First-principles data

| formula | space group | system | method | remark | result | measured |
|---|---|---|---|---|---|---|
| RuB2 | Pmmn | -0.5% biaxial strain in the (100) plane | r2SCAN | - | distance from boron to the furthest atom in its first coordination sphere 1.878 Å; strain component in the direction normal to (100) 0.357 % | - |
| CaF2-type chromium dioxide | - | - | PBEsol+DMFT | - | theoretical band gap 1.79 eV | - |
| orthorhombic Mg3V2O8 (magnesium orthovanadate) | Cmce, #64 | +0.5% isotropic strain within the (100) plane | r2SCAN | - | unit-cell edge length a 6.011 Å; length of lattice vector b 11.50 Å; c lattice constant 8.331 Å; mass density 3.493 g cm⁻³; average nearest-neighbor distance ⟨d_NN⟩ 1.791 Å; minimum first-shell distance around O 1.695 Å | Mg3V2O8 (Cmce): a = 6.062, b = 11.44, c = 8.315 Å (powder, 298 K, X-ray diffraction, on the paper's own axes); unstrained Mg3V2O8 (orthorhombic, Cmce): density 3.473 g/cm³ (calculated from X-ray cell) |
| rhombohedral ordered Mg0.5Zn0.5O | R3m, #160 | +1% isotropic strain within the (0001) plane | WC | - | average electron effective mass 0.24 m₀ | - |
| tetragonal Cu2ScLuO2Se2 | P4mm, #99 | - | HSE06 | without LO-TO splitting | highest Γ-point phonon frequency 556 cm⁻¹ | - |
| cubic intermetallic MgZrFe4 | F-43m, #216 | - | r2SCAN+rVV10 | doubtful: the average over energy may be far from the value at the Fermi level itself, and can even change the other way | N(E) within ~0.2 eV of E_F 0.917 states/eV per atom | - |
| ScHfCu4 | P4/mmm | on the lattice of ScHfAu4 | HSE06 | - | theoretical band gap 0.00 eV | - |
| rhombohedral rubidium tantalum nitride RbTaN2 | R-3m, #166 | - | LDA | doubtful: it includes the strain energy of another functional's geometry | formation energy -1.04 eV per atom | - |
| BaCaZnAs2 | Cmc21 | - | MACE-MPA-0+D3(BJ) (machine-learned potential) | - | Hill-averaged shear modulus G_H 29.57 GPa; Young's modulus (Voigt–Reuss–Hill average) 74.61 GPa; frequency of the highest optical mode at Γ in the computed cell 247.0 cm⁻¹; Hill-averaged Poisson ratio 0.262; polycrystalline longitudinal sound velocity 4.281 km s⁻¹; polycrystalline shear wave velocity 2.433 km s⁻¹ | - |
| rhombohedral ordered Ba0.5Ca0.5S | R-3m, #166 | - | r2SCAN | without LO-TO splitting | highest Γ-point phonon frequency 250 cm⁻¹ | - |
| tetragonal intermetallic ZrIr2In | I4/mmm, #139 | - | PET-OMAD-S (machine-learned potential) | - | C44 101.4 GPa; Hill-averaged Poisson ratio 0.309; polycrystalline longitudinal sound velocity 4.676 km s⁻¹; polycrystalline shear wave velocity 2.459 km s⁻¹; Debye temperature derived from elastic moduli 319.8 K | - |
| tetragonal silver copper chloride AgCu2Cl4 | I-4, #82 | - | GFN1-xTB (tight binding) | - | bulk modulus K 17 GPa | - |
| orthorhombic scandium copper rhodium silicide ScCuRhSi2 | F222, #22 | - | LAK | doubtful: it includes the strain energy of another functional's geometry | ΔH_mix relative to ScRh2Si2 (I4/mmm) and ScCu2Si2 (I4/mmm) 43.40 meV/atom | - |
| monoclinic scandium molybdenum carbide Sc2MoC2 | C2/c, #15 | - | r2SCAN+SOC | - | N(E) within ~0.2 eV of E_F 0.492 states/eV per atom | - |
| wurtzite magnesium selenide | P6_3mc, #186 | +2.4% isotropic strain within the (11-20) plane | r2SCAN | - | mean atomic volume 26.9 Å³/atom | - |
| ZnCuAl | Ama2 | on the lattice of AuCuAl | HSE06 | - | N(E) within ~0.2 eV of E_F 0.148 states/eV per atom | - |